Simulation summary

| Formula | Space group | Case | Theory | Result | experimental value |
|---|---|---|---|---|---|
| Ta₃VCr₈ | P3m1, trigonal | - | r²SCAN | mean interband ε2 from 800 to 2500 nm 49 | - |
| ScCoNi2C | P4/mmm | - | r²SCAN | quadrupole coupling size (Co) 17.6 MHz; highest NQR line (Co) 3.76 MHz; field gradient Vzz (Ni) 2.63 ×10²¹ V/m²; field gradient's asymmetry (Ni) 0.09; quadrupole coupling size (Ni) 10.3 MHz; highest NQR line (Ni) 5.17 MHz | - |
| Hf₃TiPd₁₂ | P4/mmm, tetragonal | - | r²SCAN | states at the Fermi level per eV per atom of its element (Hf 5d) 0.060; states at the Fermi level per eV per atom of its element (Ti 3d) 1.20; states at the Fermi level per eV per atom of its element (Pd 4d) 0.032 | - |
| CuAl2-type FeGe₂ | - | - | r²SCAN | bulk modulus 118 GPa | - |
| C28H16N4O2S2 | P-1 | - | r2SCAN+rVV10 | mean Bader basin volume (C) 9.7 Å³; mean Bader basin volume (H) 6.3 Å³; mean Bader basin volume (O) 14.1 Å³; mean Bader basin volume (N) 22.8 Å³; mean Bader basin volume (S) 24.3 Å³ | - |
| PbSn₂Se₃ | P-3m1, trigonal | - | r2SCAN+rVV10 | absorption of a small sphere in water (400 to 700 nm) 7.5 μm²/μm³; absorption of a small sphere in water (700 to 1350 nm) 1.8 μm²/μm³ | - |
| AgAlSiO₄ | I-4, tetragonal | - | r²SCAN | elastic constant (C11) 135 GPa; elastic constant (C12) 50.7 GPa; elastic constant (C13) 73.3 GPa; elastic constant (C33) 122 GPa; elastic constant (C44) 37.0 GPa; elastic constant (C66) 35.4 GPa | - |
| Ba₄SiAs₄ | P4₂/nmc, tetragonal | - | r2SCAN+rVV10 | volume 32.9 Å³/atom | Ba4SiAs4 (P-43n): volume 32.73 Å³/atom (diffraction) |
| Ba2Pd5Au5 | Pmmm | - | r²SCAN | shear modulus 43.4 GPa; Young's modulus 114 GPa; Poisson ratio 0.32; density 11.9 g/cm³; hydrostatic bulk modulus 103 GPa; universal anisotropy index 0.20 | - |
| Ti3Mn5P4 | Pm | - | r²SCAN | electrons per atom (filled shells, Ti 3d) 3.1; band centre from the Fermi level (filled shells, Ti 3d) -2.33 eV; electrons per atom (filled shells, Mn 3d) 5.9; band centre from the Fermi level (filled shells, Mn 3d) -2.44 eV; electrons per atom (filled shells, P 3p) 3.9; band centre from the Fermi level (filled shells, P 3p) -5.02 eV | - |
| BiFeIrO₆ | P-31c, trigonal | - | r2SCAN+U | plasma frequency 1.39 eV; rms Fermi velocity 1.88 ×10⁵ m/s; resistivity times mean free path 53.4 ×10⁻¹⁶ Ω m²; lowest plasma frequency 0.67 eV; highest plasma frequency 1.63 eV; resistivity times mean free path along best axis 39.5 ×10⁻¹⁶ Ω m² | - |
| K₂Zn(SO₄)₂·6H₂O | P2₁/c, monoclinic | - | r²SCAN | volume 10.4 Å³/atom | volume 10.62 Å³/atom (diffraction) |
| Ti₃Pt₄Bi₂Sb₂ | I-42m, tetragonal | 121Sb Mössbauer spectroscopy | r²SCAN | isomer shift against InSb (Sb) 1.88 mm/s; quadrupole coupling (Sb) 3.50 mm/s; field gradient Vzz (Sb) -7.97 ×10²¹ V/m²; field gradient's asymmetry (Sb) 0.02 | - |
| Sr2CuH6 | I4/mmm | - | r²SCAN | width of hyperbolic range 1.06 eV; mean interband ε2 from 800 to 2500 nm 2.7 | - |
| Zr₄RuCu₃ | P4/mmm, tetragonal | - | r²SCAN | field gradient Vzz (Zr) 2.10 ×10²¹ V/m²; field gradient's asymmetry (Zr) 0.45; quadrupole coupling size (Zr) 8.92 MHz; highest NQR line (Zr) 2.58 MHz; field gradient Vzz (Ru) -2.64 ×10²¹ V/m²; field gradient's asymmetry (Ru) 0.00 | - |
| K₃TiV₂O₈ | C2/m, monoclinic | - | r2SCAN+U | theoretical least direct gap 0.88 eV | - |